PBE gives the scandium indium gallium oxide ScInGa₂O₆ (space group R3) a unit-cell parameter a of 5.280 Å, a cell length c of 14.01 Å, a crystal density of 5.820 g/cm^3, an average nearest-neighbor distance of 1.990 Å, a shortest Ga nearest-neighbour distance of 1.959 Å and a d_max from Ga to its first coordination shell of 2.155 Å. PBEsol gives MnFe3 (space group P2/m) a unit-cell parameter a of 2.393 Å, a b of 3.948 Å, a cell length c of 4.631 Å, a crystal density of 8.573 g/cm^3, an average nearest-neighbor distance of 2.393 Å and a conventional-cell β of 99.87 degrees. PBEsol predicts that K₂O₆BrCl (space group R3m) (+2.4% uniaxial strain along [1-100]) has a unit-cell parameter a of 5.937 Å, a cell length c of 16.82 Å, a crystal density of 2.848 g/cm^3, an average nearest-neighbor distance of 1.839 Å, a shortest Cl nearest-neighbour distance of 1.507 Å and a d_max from Cl to its first coordination shell of 1.508 Å. PBE predicts that CdHgSTe (space group R3m) has a unit-cell parameter a of 4.467 Å, a cell length c of 21.87 Å, a crystal density of 6.231 g/cm^3 and an average nearest-neighbor distance of 2.651 Å. PBE gives HfNb₇C₂N₆ (space group Pmm2) a unit-cell parameter a of 4.424 Å, a b of 4.431 Å, a cell length c of 9.013 Å, a crystal density of 8.804 g/cm^3, an average nearest-neighbor distance of 2.211 Å and a shortest Hf nearest-neighbour distance of 2.214 Å. PBEsol predicts that the calcium aluminum hafnium oxide CaAl₂HfO₆ (space group Imm2) has a unit-cell parameter a of 5.209 Å, a b of 7.395 Å, a cell length c of 5.129 Å, a crystal density of 6.194 g/cm^3, an average nearest-neighbor distance of 1.933 Å and a shortest Hf nearest-neighbour distance of 2.049 Å. Experiment gives Pt (Fm-3m) a = 3.9 Å (fcc, foil, EXAFS) and a density of 21.5 g/cm³ (native platinum). PBE gives fcc Pt a unit-cell parameter a of 3.968 Å, a crystal density of 20.75 g/cm^3 and an average nearest-neighbor distance of 2.806 Å. r2SCAN+rVV10 gives MgSnSeTe (space group P6̄m2) (at 1 GPa) a unit-cell parameter a of 4.441 Å, a cell length c of 16.05 Å, a crystal density of 4.236 g/cm^3, an average nearest-neighbor distance of 2.697 Å, a shortest Mg nearest-neighbour distance of 2.642 Å and a d_max from Mg to its first coordination shell of 2.688 Å. PBE+D3(BJ) predicts that Ti₂N₂ClBr (space group Pmm2) has a unit-cell parameter a of 3.298 Å, a b of 3.929 Å, a cell length c of 8.006 Å, a crystal density of 3.828 g/cm^3, an average nearest-neighbor distance of 2.174 Å and a shortest N nearest-neighbour distance of 2.001 Å. PBEsol predicts that Li2PdH4 (space group I4/mmm) has a unit-cell parameter a of 4.767 Å, a cell length c of 5.565 Å, a crystal density of 3.265 g/cm^3 and an average nearest-neighbor distance of 1.796 Å. PBE+D3(BJ) predicts that Ga5Al3Se8 (space group P3m1) has a unit-cell parameter a of 3.760 Å, a cell length c of 32.06 Å, a crystal density of 4.490 g/cm^3, an average nearest-neighbor distance of 2.468 Å, a shortest Ga nearest-neighbour distance of 2.450 Å and a d_max from Ga to its first coordination shell of 2.496 Å. Experiment gives InGaO3 (P63/mmc) at ambient pressure a = 3.31, c = 12.039 Å (database record of J. Inorg. Nucl. Chem. 30). PBEsol predicts that hexagonal InGaO₃ (space group P6₃/mmc) (at 1.5 GPa) has a unit-cell parameter a of 3.320 Å, a cell length c of 12.03 Å, a crystal density of 6.724 g/cm^3, an average nearest-neighbor distance of 1.987 Å, a shortest Ga nearest-neighbour distance of 1.917 Å and a d_max from Ga to its first coordination shell of 1.957 Å. PBEsol gives the indium aluminum oxide InAlO₃ (space group P6₃/mmc) (+1% uniaxial strain along [0001]) a unit-cell parameter a of 3.246 Å, a cell length c of 12.03 Å, a crystal density of 5.744 g/cm^3, an average nearest-neighbor distance of 1.944 Å, a shortest In nearest-neighbour distance of 2.177 Å and a d_max from In to its first coordination shell of 2.177 Å. As measured, PbTiO3 (Pm-3m) has a = 3.96 Å (cubic perovskite). As measured, PbTiO3 (P4mm) has a density of 7.9 g/cm³ (single crystal). PBEsol gives cubic perovskite PbTiO₃ a unit-cell parameter a of 3.918 Å, a crystal density of 8.367 g/cm^3, an average nearest-neighbor distance of 2.121 Å, a shortest Pb nearest-neighbour distance of 2.771 Å and a d_max from Pb to its first coordination shell of 2.771 Å. PBEsol predicts that KLi2CuS2 (space group P-6m2) has a unit-cell parameter a of 4.532 Å, a cell length c of 5.952 Å, a crystal density of 2.834 g/cm^3 and an average nearest-neighbor distance of 2.679 Å. Experimentally, Mg2CeCu9 (P63/mmc) has a = 5.05, c = 16.29 Å (hexagonal, ordered CeNi3-derived, 300 K, powder x-ray diffraction). LDA gives the Mg-Ce-Cu compound Mg₂CeCu₉ (space group P6₃/mmc) a unit-cell parameter a of 4.902 Å, a cell length c of 15.73 Å, a crystal density of 7.716 g/cm^3, an average nearest-neighbor distance of 2.512 Å, a shortest Ce nearest-neighbour distance of 2.830 Å and a d_max from Ce to its first coordination shell of 3.439 Å. PBE gives the Fe-Co-Al compound Fe₂CoAl (space group P4/mmm) a unit-cell parameter a of 3.554 Å, a cell length c of 3.776 Å, a crystal density of 6.878 g/cm^3 and an average nearest-neighbor distance of 2.513 Å. rVV10 predicts that GeSb2S2Te2 (space group R3m) has a unit-cell parameter a of 4.146 Å, a cell length c of 39.41 Å, a crystal density of 5.394 g/cm^3 and an average nearest-neighbor distance of 2.852 Å. PBE gives the palladium nickel silicide PdNiSi (space group P6̄2m) a unit-cell parameter a of 6.154 Å, a cell length c of 3.507 Å, a crystal density of 8.367 g/cm^3 and an average nearest-neighbor distance of 2.380 Å. PBE predicts that the lead titanium tin oxide Pb₃Ti₂SnO₉ (space group Cm) (-2% uniaxial strain along [001]) has a unit-cell parameter a of 11.15 Å, a b of 5.500 Å, a cell length c of 7.177 Å, a crystal density of 7.533 g/cm^3, an average nearest-neighbor distance of 2.021 Å and a shortest Ti nearest-neighbour distance of 1.737 Å. rev-vdW-DF2 predicts that B₆N₅P (space group R32) has a unit-cell parameter a of 4.574 Å, a cell length c of 19.82 Å, a crystal density of 2.301 g/cm^3 and an average nearest-neighbor distance of 1.501 Å. PBE+U predicts that CaMg2Fe2O5 (space group Cm) has a unit-cell parameter a of 9.806 Å, a b of 4.508 Å, a cell length c of 6.946 Å and a conventional-cell β of 134.8 degrees. PBE gives Mn7Ni8Sn (space group R-3m) a unit-cell parameter a of 4.146 Å and a cell length c of 41.13 Å. As measured, Mn (cubic (complex), I-43m) has a density of 7.44 g/cm³ (295 K). PBEsol predicts that Mn (space group Fm3̄m) (started as fcc) has a unit-cell parameter a of 3.460 Å, a crystal density of 8.809 g/cm^3, an average nearest-neighbor distance of 2.447 Å and a min. NN distance for Mn of 2.447 Å.